Simulation summary

HSE06 run on In2TeSe4 (I4/m, No. 87) finished: calculated least direct gap = 2.23 eV, calculated band gap with spin-orbit coupling = 2.12 eV
HSE06 run on pabstite (BaSnSi3O9) finished: calculated least direct gap = 6.02 eV, calculated band gap with spin-orbit coupling = 5.80 eV, density = 4.12 g/cm³, energy above competing phases = -28 meV/atom
HSE06 run on BiGa2Se4 (P4/nnc) finished: calculated least direct gap = 2.84 eV, calculated band gap with spin-orbit coupling = 2.02 eV
HSE06 run on BaZnO2 (P3121) finished: calculated least direct gap = 3.95 eV
HSE06 run on RaNb2O6 (P21/c, No. 14) finished: calculated least direct gap = 4.62 eV
HSEsol run on lead oxymolybdate (C2/m, No. 12) finished: calculated least direct gap = 4.06 eV, calculated band gap with spin-orbit coupling = 3.67 eV, density = 7.16 g/cm³, energy above competing phases = -3 meV/atom; vs expt.: band gap = 4.25 eV (single crystal, optical absorption edge), density = 7.1 g/cm³ (single crystal)
HSE06 run on Tl2Au2P2Se6 (C2/m, No. 12) finished: calculated least direct gap = 1.75 eV, calculated band gap with spin-orbit coupling = 1.69 eV
r²SCAN run on HfZr2N4 (Pnma, No. 62) finished: calculated least direct gap = 0.13 eV
HSE06 run on HfGeTe4 (Cmc21) finished: calculated least direct gap = 0.87 eV, calculated band gap with spin-orbit coupling = 0.65 eV; vs expt.: band gap = 0.6 eV (UV-vis-NIR absorption)
HSE06 run on Mg4VO5 (R-3m) finished: calculated least direct gap = 3.49 eV
HSE06 run on holmium tin oxide (Fd-3m, No. 227) (remark: 4f levels left out) finished: calculated least direct gap = 4.52 eV, calculated band gap with spin-orbit coupling = 4.51 eV
HSE06 run on Ba2MgCl6 (P21/c) finished: calculated least direct gap = 6.99 eV
HSE06 run on lanthanum polyphosphate (C2221, No. 20) finished: calculated least direct gap = 7.53 eV, calculated band gap with spin-orbit coupling = 7.53 eV, density = 3.40 g/cm³, energy above competing phases = -14 meV/atom; vs expt.: LaP3O9 (amorphous): density = 3.26 g/cm³ (melt-quenched glass)
HSE06 run on α-tin(II) diphosphate finished: calculated least direct gap = 4.79 eV, calculated band gap with spin-orbit coupling = 4.71 eV, density = 3.80 g/cm³, energy above competing phases = 16 meV/atom; vs expt.: Sn2P2O7 (amorphous): density = 4.009 g/cm³ (288.6 K)
r2SCAN+U run on Li2WF6 (P42/mnm) finished: calculated least direct gap = 2.38 eV
HSEsol run on KAgBiCl5 (C2/c, No. 15) finished: calculated least direct gap = 3.50 eV, calculated band gap with spin-orbit coupling = 2.71 eV, density = 3.58 g/cm³, energy above competing phases = 19 meV/atom
r2SCAN+U run on Li3Ti2V3O10 (C2/m, No. 12) finished: calculated least direct gap = 1.14 eV
HSE06 run on Cu2InBSe4 (I-42m, No. 121) finished: calculated least direct gap = 0.83 eV, calculated band gap with spin-orbit coupling = 0.74 eV
HSE06 run on SnNbO4 (Cm, No. 8) finished: calculated least direct gap = 2.32 eV
HSE06 run on HgIn2Se3 (C2/m, No. 12) finished: calculated least direct gap = 1.95 eV
HSE06+D3 run on Ta3TeI6Br (Cm, No. 8) finished: calculated least direct gap = 1.19 eV, calculated band gap with spin-orbit coupling = 1.13 eV, density = 7.81 g/cm³, energy above competing phases = -2 meV/atom
HSE06+D3 run on GeSeS (P21/c, No. 14) finished: calculated least direct gap = 2.87 eV, calculated band gap with spin-orbit coupling = 2.47 eV, density = 4.15 g/cm³, energy above competing phases = 6 meV/atom; vs expt.: GeSeS (β): density = 3.6 g/cm³ (phase obtained by shock compression)
HSE06 run on rubidium magnesium trichloride (P63/mmc, No. 194) finished: calculated least direct gap = 6.45 eV
HSE06 run on MgCdO2 (R-3m, No. 166) finished: calculated least direct gap = 3.48 eV
HSE06 run on In3AlP4 (I-42m, No. 121) finished: calculated least direct gap = 2.05 eV; vs expt.: In3AlP4 (alloy, P63mc): band gap = 2.05 eV (nanostructure, 300 K, cathodoluminescence)
HSE06 run on CaFe2O4-type monocalcium gallate finished: calculated least direct gap = 5.18 eV
HSE06 run on CdZn2Te3 (Cc, No. 9) finished: calculated least direct gap = 2.00 eV
HSE06 run on Sr2Sc2O5 (Pbam, No. 55) finished: calculated least direct gap = 4.36 eV, calculated band gap with spin-orbit coupling = 4.34 eV
HSE06 run on caesium hexachlorogermanate (Fm-3m, No. 225) finished: calculated least direct gap = 3.46 eV
HSE06 run on wurtzstannite copper cadmium germanium sulfide finished: calculated least direct gap = 1.72 eV, calculated band gap with spin-orbit coupling = 1.71 eV, density = 4.54 g/cm³, energy above competing phases = -19 meV/atom; vs expt.: band gap = 2.05 eV (orthorhombic), band gap = 2.05 eV (orthorhombic wurtzite-like, quoted from earlier experiment), density = 4.6067 g/cm³ (orthorhombic, from X-ray cell)
r2SCANh run on anosovite-type tritantalum pentanitride finished: calculated least direct gap = 2.46 eV, density = 10.00 g/cm³, energy above competing phases = -122 meV/atom; vs expt.: density = 9.85 g/cm³
HSE06 run on CuAlTeSe (Cc) finished: calculated least direct gap = 2.18 eV, calculated band gap with spin-orbit coupling = 2.07 eV